r²SCAN gives CoZn3 (I4/mmm) (same cell size and shape as CoPt3) an electronic density of states near the Fermi level (within about 0.2 eV) of 0.354 states/eV per atom, an average band velocity magnitude at EF of 5.895 10⁵ m/s, a spin polarisation of the electronic states near the Fermi level of -37.46 % and a maximum local spin moment of 1.671 μ_B. vdW-DF-C09 gives Cu3Au-type VIr3 an electronic density of states near the Fermi level (within about 0.2 eV) of 0.544 states/eV per atom and an average band velocity magnitude at EF of 4.790 10⁵ m/s. r²SCAN gives GeVTe3 (R-3) (same cell size and shape as GeCrTe3) a net magnetic moment μ of 0.40 μB per atom. ωB97X predicts that beta-gallium selenide (relaxed from P63/mmc) has a calculated direct gap Eg,dir of 6.063 eV. When it is measured, the smallest direct gap is 1.97 eV (powder, diffuse reflectance). LDA predicts that Mg2Zn3SSe4 (R3m) has a formation energy per atom of -0.90 eV per atom. PBEsol gives Cs6Te2SeS (P3) (remark: without LO-TO splitting) a highest-frequency Γ mode without LO–TO splitting of 362 1/cm. PET-OMat-S (machine-learned potential) predicts that V9Ti2Re (Cmmm) has a polycrystalline transverse sound velocity of 1.740 km/s and a Debye temperature ΘD from the average sound velocity of 243.9 K. PBEsol gives Zn3CdAl4As4O4 (P1) a harmonic average of the effective mass of holes over crystal directions of 0.636 mₑ, an isotropic shear modulus μ (Hill approximation) of 28.98 GPa, a VRH Young's modulus of 77.84 GPa, a frequency of the highest optical mode at Γ in the computed cell of 643.7 1/cm, a ΔH_mix relative to ZnAlAsO (Pca21) and CdAlAsO (Pca21) of 0.071 meV/atom and a Poisson's ratio (Hill) of 0.343. PET-MAD-S 1.6 (machine-learned potential) predicts that Pb6S2Te3Se (Amm2) has a formation energy per atom of -0.56 eV per atom. PBEsol gives MoIr2Si2 (P-3m1) a mean atomic volume of 14.6 Å3/atom. HISS+SOC predicts that Cs4AgI3 (Cmmm) has a calculated direct gap Eg,dir of 2.573 eV. MS-B86bl gives ZnGa2STeSe2 (P1) a harmonic average of the effective mass of holes over crystal directions of 0.335 mₑ and a ΔH_mix relative to ZnGa2SSe3 (P1) and ZnGa2STe3 (P1) of 7.205 meV/atom. GW (G0W0@HSE06) gives ordered Ge0.5Si0.5O2 (Cmmm) a calculated direct gap Eg,dir of 6.593 eV. r²SCAN gives MgZn3Hg2S5Se (Cm) a calculated energy band gap of 1.09 eV. HSE06 predicts that KMg4Sb3 (P4/mmm) (2 GPa) has a frequency of the lowest Γ-point optical mode (negative values denote imaginary frequencies) of 59.11 1/cm. GFN1-xTB (tight binding) predicts that In3GaAlN5 (R3m) has a mean atomic volume of 15.3 Å3/atom.